First-principles data

When CdFe2O4 (cadmium iron oxide) in Imma, #74 (at the lattice parameters of MgFe2O4) is calculated with DFT (PBEsol), the longitudinal speed of sound in a polycrystal is 6.549 km/s, the transverse speed of sound in a polycrystal is 2.522 km/s and the elastic Debye temperature is 393.5 K.
We ran DD-r2SCANH on COSe in R3m, #160 (biaxially strained by +4.5% in the (10-10) plane, cell otherwise fixed) and found that its calculated smallest direct gap is 7.920 eV.
We ran QSGW on ordered LaAl0.5Ga0.5O3 in R-3, #148 and found that its onset of strong absorption (10 per μm) is 7.412 eV, its reflectance at 589 nm is 10.63 %, its refractive index at 589 nm is 1.968, its extinction coefficient at 589 nm is 0.000, its refractive index at 193 nm is 2.306 and its extinction coefficient at 193 nm is 0.000.
We ran PBEsol+D3(BJ) on Si3CSe8 in C2 and found that its hole mass (harmonic mean over directions) is 1.081 m_e.
We ran DFT (PBEsol) on ZrNb2WC4 in R3m and found that its bulk modulus is 315 GPa.
We ran HSE06@PBE on ordered GeS0.5Te0.5 in R3m, #160 (+0.75% (0001) biaxial strain) and found that its calculated band gap is 0.5 eV.
We ran DFT-LDA on FeZn6 in Fm-3m, #225 (+3% (111) biaxial strain) and found that its density of states within about 0.2 eV of the Fermi level is 0.349 states/eV per atom, its spin polarisation near the Fermi level is 10.74 %, its largest spin moment on one atom is 1.051 μB, its magnetocrystalline anisotropy (positive for an easy axis) is 0.000 meV/atom, its magnetocrystalline anisotropy per volume (positive for an easy axis) is 0.003 MJ/m³ and its orbital moment of the most magnetic element is 0.034 μB.
We ran N12-SX on InTlF6 in R-3, #148 (at the lattice parameters of InRhF6) and found that its calculated smallest direct gap is 4.787 eV.
We ran r2SCAN+D3(BJ) on SiCl3 in R-3, #148 and found that its volume is 28 Å³/atom.
When KLaHfTiO6 in F-43m, #216 is calculated with DFT (r2SCAN), the formation energy is -3.4 eV/atom.
When RbCd4Bi3 in P4/mmm, #123 is calculated with DFT (r2SCAN) (remark: doubtful), the density of states within about 0.2 eV of the Fermi level is 0.116 states/eV per atom.
When La2BiAs in P4/mmm is calculated with RPA@r2SCAN, the formation energy is -1.4 eV/atom.
We ran MACE-MPA-0 (machine-learned potential) on Ta2MoSiC4 in P3m1, #156 (remark: without LO-TO splitting) and found that its highest zone-center phonon is 584 cm-1.
We ran DFT (r2SCAN) on Mg2Sc2Pd3Pt9 in Cm, #8 (Cm atomic arrangement with 42% mixed pairs) and found that its density is 14.88 g/cm³, its mean distance to the nearest neighbour is 2.775 Å, its lattice constant a is 7.916 Å, its lattice constant b is 7.890 Å, its lattice constant c is 8.843 Å and its β of the conventional cell is 116.5 °.
We ran DFT (r2SCAN) on ordered CsLaTe0.5Se1.5 in P3m1, #156 (remark: without LO-TO splitting) and found that its highest zone-center phonon is 180 cm-1.
When UNiBi2 in P4/nmm, #129 is calculated with PET-OMat-S (machine-learned potential) (remark: not the ground state; without LO-TO splitting), the highest zone-center phonon is 148 cm-1.
We ran BEEF-vdW on ScRhCoSi2 in I-4m2, #119 and found that its density of states within about 0.4 eV of the Fermi level is 0.512 states/eV per atom.
We ran HSEsol on C14H4Te12 in P-1, #2 (pressurized to 1.5 GPa) and found that its calculated smallest direct gap is 0.851 eV.
We ran HSEsol on MoBr3 (molybdenum(III) bromide) in Pm-3m, #221 (remark: not the ground state; doubtful: the result may owe much to the strain of another method's geometry) and found that its magnetic moment is 0.7 μB/atom.
Experimentally, Si0.5Ge0.5 (alloy, amorphous) has an optical gap of 1.43 eV (film, hydrogenated a-Si,Ge:H, about 50 at.% Ge, magnetron sputtered, Tauc plot). We ran PBE0 on zinc blende Si0.5Ge0.5 and found that its calculated band gap is 1.8 eV.
When LiTaOsSn in F-43m, #216 is calculated with PET-OMAD-S (machine-learned potential), the longitudinal speed of sound in a polycrystal is 4.519 km/s, the transverse speed of sound in a polycrystal is 2.277 km/s and the elastic Debye temperature is 304.6 K.
When BaYCu2Pb2 in P-3m1, #164 is calculated with hybrid DFT (HSE06), the density of states within about 0.2 eV of the Fermi level is 0.346 states/eV per atom.
We ran LAK on CrMoO6 in P4/mmm, #123 and found that its volume is 13 Å³/atom.
When V3W2Al in P4/mmm is calculated with DFT (r2SCAN), the density of states within about 0.2 eV of the Fermi level is 0.708 states/eV per atom, the shear modulus (Hill average) is 83.41 GPa, the Young's modulus (Hill average) is 221.1 GPa, the elastic constant C11 is 354.2 GPa, the elastic constant C12 is 160.7 GPa and the elastic constant C13 is 135.7 GPa.
When Rb2K2AgAuAs2 in Pm (on the lattice of Rb2K2AgAuP2) is calculated with hybrid DFT (HSE06), the calculated smallest direct gap is 1.748 eV.
When ordered In0.5Sc0.5N in P-3m1, #164 is calculated with DFT (r2SCAN) (remark: doubtful), the hole mass (harmonic mean over directions) is 0.305 m_e.
Experimentally, EuCuSF (P4/nmm) has a volume of 16.85 Å³/atom (diffraction). When EuCuSF in P4/nmm, #129 is calculated with DFT (PBEsol), the volume is 16 Å³/atom.
We ran HISS on FeMn2PtNi4 in Pmmm, #47 (remark: not the ground state) and found that its density of states within about 0.2 eV of the Fermi level is 0.267 states/eV per atom, its spin polarisation near the Fermi level is -17.80 % and its largest spin moment on one atom is 4.291 μB.
When KAuH2S2 in Pm is calculated with DFT (PBEsol) (remark: doubtful), the hole mass (harmonic mean over directions) is 0.300 m_e.
We ran DFT (r2SCAN) on Ga2Al5P7 in R3m (-2% uniaxial strain along [11-20]) and found that its electron effective mass is 0.35 m_e.
As measured, Cs2MnCl4 (phase not stated) has a formation enthalpy of -333.8 kcal/mol, or -2.068 eV/atom (298 K, solution calorimetry). When Cs2MnCl4 in I4/mmm is calculated with DFT-LDA (remark: not the ground state; doubtful: it includes the strain energy of another functional's geometry), the formation energy is -1.7 eV/atom.
We ran ωB97X on ordered Hg0.25Cd0.75S0.75Te0.25 in P3m1, #156 (at the lattice parameters of HgMg3S3Te) and found that its calculated band gap is 4.5 eV.